At the optPBE-vdW level, tetragonal intermetallic Sc<sub>2</sub>PtSn [P4/mmm, No. 123] shows a density of states within about 0.2 eV of the Fermi energy of 0.658 states/eV per atom and an average Fermi velocity of 3.959 10⁵ m/s.

At the TASK level, the point defect Co<sub>Ru</sub> (site 4 of 9) in trigonal intermetallic Ru<sub>9</sub>Ir<sub>5</sub> [P3m1, No. 156] (11.1% Co) shows a density of states within about 0.4 eV of the Fermi energy of 0.841 states/eV per atom, a spin polarization around the Fermi energy of -3.74 % and a highest spin moment of any atom of 2.076 μB.

At the DFT (r2SCAN) level, wolframite-type FeVO4 [P2/c] (remark: not the ground state) shows a highest spin moment of any atom of 3.922 μB. Experiment gives FeVO4 (P-1) an ordered moment of 4.51 μB (for Fe, the largest of three sites, along the ellipse's major axis, at 2 K, by neutron diffraction).

At the DFT-PBEsol level, the (001) surface of tetragonal lithium copper titanium sulfide Li<sub>2</sub>Cu<sub>2</sub>TiS<sub>4</sub> [I-42m, No. 121] (16.8 Å film) shows a VBM depth below vacuum of 3.81 eV.

According to DFT-PBEsol, the point defect N<sub>C</sub> in tetragonal C1 Ge6 Si3 [I-4m2, No. 119] (1 in 5) has a ΔE<sub>sub</sub> of -0.76 eV.

At the N12 level, the (110) surface of tetragonal intermetallic Rh<sub>5</sub>CoAl<sub>4</sub> [P4/mmm, No. 123] (8.3 Å film) shows a theoretical E<sub>g</sub> of 0.00 eV.

According to DFT-PBEsol, the (001) surface of cubic magnesium vanadium sulfide MgV<sub>4</sub>S<sub>8</sub> [F-43m, No. 216] (14.6 Å film) has a highest spin moment of any atom of 1.458 μB.

At the HSE03 level, the (100) surface of tetragonal cadmium zinc oxide CdZn<sub>4</sub>O<sub>5</sub> [I-4, No. 82] (11.0 Å film) shows an electron affinity χ of 4.70 eV.

At the rMS-RPBEl level, a neutral Ba interstitial in BaLaTe2 [R3m] (28-atom cell) shows a density of states within about 0.4 eV of the Fermi energy of 0.554 states/eV per atom.

According to DFT-PBEsol, tetragonal magnesium yttrium scandium carbide MgY<sub>2</sub>ScC [P4/mmm, No. 123] has a density of states within about 0.4 eV of the Fermi energy of 0.923 states/eV per atom.

At the SOGGA level, cubic iron selenide Fe<sub>9</sub>Se<sub>8</sub> [Fm-3m, No. 225] (remark: doubtful) shows a net magnetic moment μ of 0.83 μ_B/atom.

According to v2-sregTM, the (100) surface of tetragonal intermetallic TaFePt<sub>2</sub> [I4/mmm, No. 139] (7.7 Å film) has a vacuum work function of 4.86 eV.

At the TPSS level, the point defect N<sub>C</sub> (site 4 of 5) in trigonal germanium carbide [P3m1, No. 156] (1 in 15) (remark: doubtful: it includes the strain energy of another functional's geometry) shows a ΔE<sub>sub</sub> of 0.55 eV.

According to MS0, MoWPt4Si6 [Pm] has a ΔE<sub>f</sub> of -0.49 eV atom⁻¹.

At the r2SCAN+D3(BJ)-ATM level, the point defect Ge<sub>C</sub> in cubic tantalum carbide (1 in 27) shows a density of states within about 0.4 eV of the Fermi energy of 0.301 states/eV per atom.

At the PET-OMAD-S (machine-learned potential) level, Pt3Ag7 [Pmm2] shows a ΔE<sub>f</sub> of 0.03 eV atom⁻¹.

At the MACE-MPA-0 (machine-learned potential) level, the (001) surface of Ta2Cr [I4/mmm] (4.8 Å film) shows a surface energy per unit area of 2.61 J/m^2.

At the PBEsol+SOC level, the (0001) surface of hexagonal intermetallic Pd<sub>3</sub>Cu [P6<sub>3</sub>/mmc, No. 194] (6.7 Å film) (remark: doubtful) shows a density of states within about 0.2 eV of the Fermi energy of 1.426 states/eV per atom.

At the DFT-PBEsol level, the point defect Y<sub>Ca</sub> in cubic intermetallic CaMgAl<sub>4</sub> [F-43m, No. 216] (1 in 8) shows a ΔE<sub>sub</sub> of -0.63 eV.

At the PET-OMat-S (machine-learned potential) level, TaNb3Ni8Cu4 [Fmm2] shows a K<sub>0</sub> of 195 GPa.

According to DFT (r2SCAN), Sr2AlGeP [P21/m] has an average nearest-neighbor distance for phosphorus atoms of 2.275 angstrom.

According to hybrid DFT (HSE06), a neutral Ga vacancy in Ir2ZnGa [P4/mmm] (32-atom cell) has a density of states within about 0.4 eV of the Fermi energy of 0.257 states/eV per atom.

According to r2SCAN+SOC, the (110) surface of cubic potassium sodium iridium hydride K<sub>2</sub>NaIrH<sub>6</sub> [Fm-3m, No. 225] (5.7 Å film) has a surface energy per unit area of 0.48 J/m^2.

According to HISS, a (10-10) film of tantalum chromium germanide TaCrGe (about 12 Å thick (on the ordered crystal's own axes), with W for the outermost Ta) has a theoretical E<sub>g</sub> of 0.00 eV.